Simulation summary

With DFT-r2SCAN, we obtain for rhombohedral Hf₂Ti₃Fe (space group R3̄m) an atomic volume of 17 Å3/atom. Calculations on tetragonal LiAgSn₂Te₂F₂ (space group P4̄m2) with DFT-HSE06 yield a calculated band gap E_g of 1.2 eV. With DFT-PBEsol, we obtain for zinc blende tantalum mononitride an atomic volume of 13 Å3/atom. In the lab, TaN (P6/mmm) shows a volume of 11.31 Å³/atom (diffraction). With DFT-HSE06, we obtain for monoclinic Y₄Hf₃Ti₃O₁₈ (space group Cm) a calculated band gap E_g of 4.1 eV. With MGGAC, we obtain for rhombohedral LuInSe₂ (space group R3m) a directionally averaged hole effective mass (harmonic mean) of 0.270 m_e. With DFT (LDA), we obtain for tetragonal Li₂CN₂ (lithium carbodiimide) (space group I4/mmm) (+1% biaxial strain in the (001) plane) an atomic volume of 11 Å3/atom. In the lab, unstrained Li2CN2 (I4/mmm) shows a volume of 11.78 Å³/atom (diffraction). With DFT (LDA), we obtain for monoclinic Cs₄HfO₄ (space group C2/m) a calculated band gap E_g of 0.5 eV. With WC, we obtain for Mg2Sc2Li (space group I4/mmm) a N(E) within ~0.2 eV of E_F of 1.041 states/eV per atom. With DFT-PBEsol, we obtain for monoclinic MnFe₄Pt₃ (space group Pm) (+2% biaxial strain in the (001) plane, other dimensions held) a magnetization M of 0.0 μB per atom. Calculations on monoclinic Ni₃In₂Te₂ (space group C2/m) with PET-OMat-S (machine-learned potential) yield an atomic volume of 20 Å3/atom. Calculations on orthorhombic TaV₃Ni₄ (space group Pmm2) with PET-OMat-S (machine-learned potential) yield an atomic volume of 13 Å3/atom. With PET-OMat-S (machine-learned potential), we obtain for Rh2CoAl3 (space group P4/mmm) a shear modulus (VRH average) of 98.83 GPa, an E_VRH of 251.3 GPa, a stiffness matrix element C11 of 284.9 GPa, a stiffness matrix element C12 of 134.1 GPa, a stiffness matrix element C13 of 127.7 GPa and a stiffness matrix element C33 of 298.9 GPa. With DFT (LDA), we obtain for trigonal HgGeTe (space group P3m1) a lowest ω_opt(Γ) (< 0 if imaginary) of 76.73 cm⁻¹. With DFT-r2SCAN, we obtain for tetragonal Ti₃Cu₄ (space group I4/mmm) (-2.4% uniaxial strain along [001], other dimensions held) a N(E) within ~0.2 eV of E_F of 0.389 states/eV per atom, a spin polarisation near the Fermi level of -8.23 %, a maximum local spin moment of 0.373 Bohr magnetons, a strain energy per atom of 6.307 meV/atom and a uniaxial normal stress (compression negative) of -5.887 GPa. In the lab, unstrained Ti3Cu4 (I4/mmm) shows an ordered moment of 0.17 μB (single crystal, for Ti, 5 K, single-crystal neutron diffraction). With M08-SO, we obtain for cubic BTO a calculated band gap E_g of 6.3 eV. As measured, it has a band gap of 3.41 eV (thermal gap from high-temperature equilibrium conductivity (above 600 C), conductivity minimum vs PO2). Calculations on monoclinic PdPtCu₂O₄ (space group P2/m) with MACE-MPA-0 (machine-learned potential) yield a compression modulus of 119 GPa. Calculations on cubic Fe₂MnNi (space group Fm3̄m) with DFT-PBEsol yield a compression modulus of 177 GPa. Calculations on CoPd (space group R-3m) with MN15-L yield a N(E) within ~0.2 eV of E_F of 0.894 states/eV per atom, a mean Fermi velocity ⟨v_F⟩ of 4.130 10⁵ m/s, a spin polarisation near the Fermi level of -75.44 % and a maximum local spin moment of 2.210 Bohr magnetons. Experiment gives CoPd (phase not stated) an ordered moment of 1.97 μB (for Co, neutron diffraction). Calculations on Ti2Sn3S5Se5 (space group Cm) with r²SCAN+D3(BJ) yield a directionally averaged hole effective mass (harmonic mean) of 0.957 m_e. Calculations on tetragonal BaCa₂GaO₄F (space group I4/mcm) with DD-r²SCANH yield a calculated direct band gap of 7.371 eV. With DFT-HSE06, we obtain for rhombohedral Mg₂PbHg₄Se₇ (space group R3m) (at 1 GPa) a volumetric change of -2.032 %. With DFT (LDA), we obtain for tetragonal CuAl₃As₂Se₂ (space group P4̄m2) an enthalpy of formation of -0.5 eV/atom. With DFT (LDA), we obtain for Sn3CdS4 (space group Pm-3m) a N(E) within ~0.2 eV of E_F of 0.165 states/eV per atom, a shear modulus (VRH average) of 32.52 GPa, an E_VRH of 84.23 GPa, a stiffness matrix element C11 of 156.7 GPa, a stiffness matrix element C12 of 24.33 GPa and a stiffness matrix element C44 of 19.34 GPa. With GW (G₀W₀@PBE), we obtain for triclinic C₇H₉NO₂S (space group P1) a calculated band gap E_g of 6.5 eV.